{"formula": "VYSe4", "sg": "I41/a", "xc": "HLE17", "hole conductivity effective mass (directional harmonic mean) [m0]": 1.158}
{"formula": "SnGa4As2Se", "sg": "I-42m", "xc": "mTASK", "effective mass of electrons [m0]": 0.06}
{"formula": "AlScO3", "sg": "P21/m", "case": "ε_biax = -1.5% in the (100) plane", "xc": "PBEsol", "energy difference ΔE with respect to the unstrained lattice [meV per atom]": 4.075, "direction-averaged in-plane stress σ_ip (positive for tension) [GPa]": -3.716}
{"formula": "Al2ScPd3", "sg": "P4/mmm", "xc": "r2SCAN+SOC", "atomic volume [Å^3/atom]": 15.3}
{"formula": "B2Ga2Al3As7", "sg": "R3m", "xc": "r2SCAN+D3(BJ)", "atomic volume [Å^3/atom]": 20.0}
{"formula": "HgLiCsTe2", "sg": "I-4m2", "xc": "r2SCAN", "atomic volume [Å^3/atom]": 34.4}
{"formula": "zincblende ZnSe", "sg": "F-43m", "xc": "PBEsol+D3(BJ)", "atomic volume [Å^3/atom]": 21.6, "experiment": "volume = 22.76 Å³/atom (diffraction)"}
{"formula": "Ca3TaN3", "sg": "Cmcm", "xc": "optB88-vdW", "atomic volume [Å^3/atom]": 17.1}
{"formula": "HfSiGe2O8", "sg": "C2/m", "xc": "r2SCAN", "atomic volume [Å^3/atom]": 9.7}
{"formula": "GaCoFeV", "sg": "F-43m", "xc": "r2SCAN", "remark": "doubtful", "calculated energy gap [eV]": 0.00}
{"formula": "Zn3Cu2PtZr3", "sg": "P-62m", "xc": "r2SCAN", "remark": "doubtful: it relaxed to a cell whose proportions differ from the given one's by over 8%", "compression modulus [GPa]": 137}
{"formula": "AlKO2", "sg": "P-3m1", "xc": "LDA", "calculated smallest valence-to-conduction band gap at the same k-point [eV]": 4.365}